Simulation summary

Within PBE+D3(BJ)+SOC, ZnPb in P-6m2 is found to have a computed band-gap energy of 0.0 eV.
Within HSEsol, an isolated sheet of TiSSe is found to have a computed E$_{g}$ (direct) of 1.640 eV.
SbAs in R3m (+3% shear deformation between [11-20] and [0001]) was studied in r²SCAN, where its lowest Γ-point phonon frequency excluding acoustic modes (imaginary reported as negative) equals 138.1 1/cm.
Within r²SCAN, Mn2PtZn in P4/mmm is found to have a computed band-gap energy of 0.0 eV.
SnSi5C6 in P3m1 was studied in HSE06@PBE, where its computed band-gap energy equals 1.8 eV.
Within GGA-PBEsol, Rb$_{2}$CuSbBr$_{6}$ in P-3m1 is found to have a formation energy per atom of -1.1 eV per atom.
KYS$_{2}$ in R-3m (+1.5% [11-20] uniaxial strain, lateral dimensions fixed) was studied in r²SCAN, where its mean nearest-neighbor separation equals 2.871 Å, its shortest K–X distance (X in the first shell) equals 3.192 Å and its longest center-to-vertex distance in the K coordination polyhedron equals 3.216 Å.
body-centered cubic Cd was studied in r²SCAN (remark: doubtful), where its mean magnitude of the group velocity on the Fermi surface equals 15.01 10⁵ m/s and its energy relative to hcp equals 92.78 meV atom⁻¹.
Within GGA-PBE, AlCu in Pm-3m is found to have an average volume per atom of 13 A^3/atom. Experiment gives AlCu (C2/m) a volume of 14.03 Å³/atom (diffraction).
LuCoGa5 in P4/mmm was studied in GGA-PBE, where its average volume per atom equals 17 A^3/atom.
KScTi2O6 in I-42m was studied in GGA-PBEsol, where its orientationally averaged effective hole mass (harmonic average) equals 1.067 mₑ.
α-quartz SiO2 in P3221 was studied in LDA, where its computed band-gap energy equals 5.5 eV. In the lab, it shows a band gap of 9.0 eV (quartz, approximate).